cubic Na3Sb in Fm-3m, no. 225, +0.5% uniaxial strain along [001]
functional: r²SCAN
average volume per atom: 26 Å3/atom
expt.: unstrained Na3Sb (P63/mmc): volume 29.48 Å³/atom (diffraction)

BaRu2GeAs in I4mm, no. 107
functional: HISS
average volume per atom: 21 Å3/atom

SnSi4GeC4 in Cm
functional: r²SCAN
average volume per atom: 13 Å3/atom

Cd4SnSe5 in I4/mmm, no. 139
functional: r²SCAN
average volume per atom: 24 Å3/atom

MnGa4 in Im-3m, no. 229, +1% biaxial strain in the (111) plane
functional: MACE-MPA-0 (machine-learned potential)
average volume per atom: 18 Å3/atom

Ba3Lu2O7 in I4/mmm, no. 139
functional: r²SCAN
average volume per atom: 17 Å3/atom

In2Ga3P3Te3 in Pmm2, no. 25
functional: r²SCAN
average volume per atom: 27 Å3/atom

Nb4VGe in Amm2, no. 38
functional: HSE06
average volume per atom: 17 Å3/atom

BaGeSi in P-6m2
functional: vdW-DF3-opt2
average volume per atom: 27 Å3/atom

In5N2P2As in R3m
functional: MACE-MPA-0 (machine-learned potential)
average volume per atom: 23 Å3/atom

Mn2AlB2 MAB phase in Cmmm, no. 65, +2% uniaxial strain along [100]
functional: PBEsol
average volume per atom: 9 Å3/atom
expt.: unstrained Mn2AlB2 (Cmmm): volume 9.35 Å³/atom (diffraction)

Cd4HgSeTe4 in I-4, no. 82, -1.2% uniaxial strain along [110]
functional: HSE06
average volume per atom: 34 Å3/atom

Al3P2As in I-4m2, no. 119, +1.5% biaxial strain in the (001) plane
functional: Hartree-Fock
average volume per atom: 22 Å3/atom

Cs2Sr2PBi in P4mm, no. 99
functional: r2SCAN+D3(BJ)
average volume per atom: 44 Å3/atom

Rb2CdZnF6 in Fm-3m, no. 225
functional: CAM-B3LYP
average volume per atom: 16 Å3/atom

AlCu in P6/mmm, no. 191, -2.4% uniaxial strain along [1-100]
functional: EAM (force field)
average volume per atom: 15 Å3/atom
expt.: unstrained AlCu (C2/m): volume 14.03 Å³/atom (diffraction)